* beta-pyrochlore CsOs2O6, neutral vacancy on the Os sublattice, 36 atoms per supercell: DFT-PBEsol average nearest-neighbor outward relaxation at the defect site 0.122 angstrom, largest displacement of a host atom 0.259 angstrom
* trigonal TiPdGe (titanium palladium germanide) (P31m, No. 157), neutral vacancy on the Ti sublattice, 27 atoms per supercell: DFT-PBE average DOS within approximately ±0.4 eV of the Fermi level 0.646 states/eV per atom
* monoclinic InGaAlN3 (indium gallium aluminum nitride) (P21, No. 4), (100)-oriented surface, 4.9 Å thick layer: HSE06@PBE electron affinity χ 4.00 eV
* (11-20) ferroelectric LiTaO3 surface, 7.7 Å thick layer: PBE0@PBE electron affinity χ 2.94 eV
* orthorhombic InGaAlSb3 (indium gallium aluminum antimonide) (Imm2, No. 44), (100)-oriented surface, 6.7 Å thick layer: DFT-HSE06 electron affinity χ 4.53 eV
* rhombohedral CdAsSe3 (R-3, No. 148): optB88-vdW mean atomic volume 25.9 Å^3/atom
* (110) tetragonal HfSiO4 surface (I41/amd, No. 141), 9.3 Å thick layer: HSE06@PBE calculated direct band gap 6.292 eV
* trigonal Hf2TiC3 (hafnium titanium carbide) (P-3m1, No. 164), Mn substituting for Ti, 1-in-4 replacement: DFT (LDA) (remark: doubtful: it includes the strain energy of another functional's geometry) substitutional energy 3.12 eV
* alpha-NiS (P63/mmc), (10-10) surface, 9.0 Å film: DFT-r2SCAN work function φ 5.52 eV
* cubic Cd2SnO4, neutral vacancy on the Sn sublattice, 28 atoms per supercell: DFT-r2SCAN total spin magnetic moment of the cell 4.002 μ_B, largest on-site spin moment 0.710 μ_B
* monoclinic ordered Mg0.5Zn0.5Cl2 (P2/m, No. 10), neutral vacancy on the Zn sublattice, 24-atom host supercell, chemical potentials taken from the elemental phases: PBE+D3(BJ) E_f 5.37 eV
* trigonal ordered Hf0.6Zr0.4Se2 (P-3m1, No. 164): r2SCAN+D3(BJ) calculated width of the largest electronic gap close to EF 0.676 eV, calculated energy gap between occupied and unoccupied states 0.676 eV
* trigonal NiRu2Al3 intermetallic (P-3m1, No. 164): DFT-PBE average DOS within approximately ±0.4 eV of the Fermi level 0.265 states/eV per atom, Drude plasma energy ħω_p averaged over directions 4.904 eV, intraband plasma frequency ωp (E ∥ ab) 5.114 eV, c-axis Drude plasma frequency 4.455 eV, ρ × λ (directional average) 14.96 10⁻¹⁶ Ω m², basal-plane resistivity scaling figure of merit (ρ0λ) 13.88 10⁻¹⁶ Ω m²
* monoclinic ordered Ge0.5Si2.5N4 (Pm, No. 6), Al substituting for Si (site 4 of 5), x_Al = 20%: DFT (LDA) (remark: doubtful) total spin magnetic moment of the cell 0.074 μ_B, largest on-site spin moment 0.032 μ_B
* zincite (ZnO): DFT-r2SCAN calculated band gap 1.24 eV; vs experiment: band gap = 3.4 eV
* orthorhombic Pb2TiSnO6 (lead titanium tin oxide) (Amm2, No. 38), neutral vacancy on the O sublattice (site 5 of 5), 30-atom host supercell, chemical potentials taken from the elemental phases: DFT-PBEsol E_f 2.78 eV